MACE-MPA-0 (machine-learned potential) gives Zr5CdPb3 in P6_3/mcm (-1% biaxial strain in the (0001) plane) a V/N of 22.8 Å³ per atom.
SevenNet-0 (machine-learned potential) predicts that Zr2BiN in P6_3/mmc (remark: doubtful: it relaxed to a cell whose proportions differ from the given one's by over 8%) has an elastic constant C44 of 33.05 GPa, an isotropic Poisson ratio (VRH) of 0.382, a vL (polycrystal) of 4.332 km s⁻¹, a polycrystalline shear wave velocity of 1.891 km s⁻¹ and an elastic Debye temperature θD of 240.7 K.
DD-r2SCANH predicts that NaH6PO6 in P2_12_12_1 (at 2.5 GPa) has a calculated lowest direct bandgap of 10.49 eV.
mBEEF gives CrCu3 in I4/mmm a near-Fermi-level density of states (DOS, window half-width ≈ 0.4 eV) of 0.268 states/eV per atom and a highest spin moment of any atom of 3.657 Bohr magnetons.
DFT (PBEsol) gives MgV2O4 in Cmcm (spins ferromagnetic) a formation energy per atom of -2.40 eV/atom.
DFT (PBEsol) gives Ir3Fe in Cmcm (+2% biaxial strain in the (001) plane, other dimensions held) a mean nearest-neighbour (NN) spacing of 2.639 Å, a shortest Ir nearest-neighbour distance of 2.637 Å and a maximum first-shell Ir–neighbour separation r_max of 2.802 Å.
hybrid DFT (HSE06) predicts that LaPtPb2Si in I4mm (remark: without LO-TO splitting) has a highest Γ-point phonon frequency of 394 cm⁻¹.
DFT (PBEsol) gives spinel ZnGa2O4 in Fd-3m a calculated E_gap of 2.52 eV.
PBEsol+DMFT predicts that Sc5RhAu4 in P4/mmm has a largest long-lived d-shell local moment in the paramagnetic state of 0.051 Bohr magnetons, an instantaneous d-shell moment (maximum over sites) of 1.180 Bohr magnetons and a quasiparticle mass renormalization of 1.016.
OFR2 gives SnPdTe3Se in P3m1 (+0.75% biaxial strain in the (0001) plane) a near-Fermi-level density of states (DOS, window half-width ≈ 0.2 eV) of 0.418 states/eV per atom.
DFT (r2SCAN) predicts that MgPbSnTe3 in P3m1 (+3% uniaxial strain along [0001], other dimensions held) has a total energy per atom referenced to zero strain of 5.693 meV/atom and an applied uniaxial stress (σ > 0 for tension) of 1.813 GPa.
DFT (PBEsol) gives WGeSi2O8 in P3 a formation energy per atom of -2.03 eV/atom.
DFT (r2SCAN) predicts that AgBi3S5 in C2/m (+3% biaxial strain in the (100) plane) has a lattice parameter along the a axis of 13.10 Å, a lattice parameter b of 4.158 Å, a c-axis lattice parameter of 17.10 Å, a crystallographic density Dx of 6.423 g/cm3, a mean nearest-neighbour (NN) spacing of 2.648 Å and a shortest S nearest-neighbour distance of 2.549 Å. When AgBi3S5 (C2/m) is measured, a = 13.305, b = 4.042, c = 16.417 Å (X-ray diffraction, on the paper's own axes). When unstrained AgBi3S5 (pavonite, C2/m) is measured, the density is 6.8 g/cm³ (calculated from X-ray cell).
hybrid DFT (HSE06) predicts that BaYSe2H in P4/mmm has a calculated E_gap of 2.37 eV.
PBEsol+DMFT gives CrAg3 in I4/mmm a largest long-lived d-shell local moment in the paramagnetic state of 4.594 Bohr magnetons and an instantaneous d-shell moment (maximum over sites) of 4.641 Bohr magnetons.
DFT (r2SCAN) predicts that CeTeF in P4/nmm has a total magnetic moment per atom of 0.33 Bohr magnetons per atom.
DFT (r2SCAN) predicts that Cd4MnPd5 in P4/mmm (remark: not the ground state) has a V/N of 16.5 Å³ per atom.
AM05 predicts that SrB2S4 in R-3 (+2% biaxial strain in the (0001) plane) has a calculated lowest direct bandgap of 2.944 eV.
hybrid DFT (HSE06) gives TiCoIrAl in P4_222 (on the lattice of TiCoNiAl) a near-Fermi-level density of states (DOS, window half-width ≈ 0.4 eV) of 0.197 states/eV per atom, a degree of spin polarisation around EF of 89.13 % and a highest spin moment of any atom of 1.498 Bohr magnetons.
hybrid DFT (HSE06) predicts that Ag2Sn2SiGeSe8 in C2 (-2% biaxial strain in the (010) plane) has a near-Fermi-level density of states (DOS, window half-width ≈ 0.4 eV) of 0.352 states/eV per atom.
MACE-MPA-0+D3(BJ) (machine-learned potential) predicts that Li2SrSe2 in P-3m1 has a VRH shear modulus G of 27.01 GPa, a Hill Young's modulus EH of 66.68 GPa, an elastic constant C11 of 75.75 GPa, an elastic constant C12 of 21.03 GPa, an elastic constant C13 of 25.60 GPa and an elastic constant C33 of 81.07 GPa.
hybrid DFT (HSE06) predicts that NbV2S5Se in P3m1 has a near-Fermi-level density of states (DOS, window half-width ≈ 0.2 eV) of 0.208 states/eV per atom, a degree of spin polarisation around EF of 37.65 % and a highest spin moment of any atom of 1.212 Bohr magnetons.
r2SCAN+rVV10 gives Hg2Zn5S7 in R3m a calculated lowest direct bandgap of 0.716 eV.
MACE-MPA-0 (machine-learned potential) predicts that Sc3Pd2Ag in P4/mmm has a V/N of 18.9 Å³ per atom.
HISS gives Ba4Co in Pm-3m a calculated E_gap of 0.00 eV.
DFT (r2SCAN) gives Mg2ZnHgTe4 in Amm2 a V/N of 32.8 Å³ per atom.
MACE-MPA-0 (machine-learned potential) predicts that Co4Pd3Cu in Immm has a VRH shear modulus G of 76.18 GPa, a Hill Young's modulus EH of 199.3 GPa, an isotropic Poisson ratio (VRH) of 0.308, a vL (polycrystal) of 5.266 km s⁻¹, a polycrystalline shear wave velocity of 2.772 km s⁻¹ and an elastic Debye temperature θD of 393.0 K.
DFT (PBEsol) gives LuFeZn4 in F-43m a V/N of 14.6 Å³ per atom.
PET-OMat-S (machine-learned potential) gives Al8P2As4BiSb in I-42m an elastic constant C44 of 45.82 GPa, an isotropic Poisson ratio (VRH) of 0.263, a vL (polycrystal) of 5.399 km s⁻¹, a polycrystalline shear wave velocity of 3.062 km s⁻¹ and an elastic Debye temperature θD of 348.3 K.
HLE17 gives B5P2AsSb2 in Imm2 a directional harmonic mean hole mass ⟨1/mh*⟩⁻¹ of 0.265 m_e.
DFT (r2SCAN) gives Hf3Co2Cu3 in P-62m a V/N of 15.1 Å³ per atom.
DFT (LDA) gives CaCu2O3 in Pmmn (+3% uniaxial strain along [100]) a near-Fermi-level density of states (DOS, window half-width ≈ 0.4 eV) of 0.295 states/eV per atom.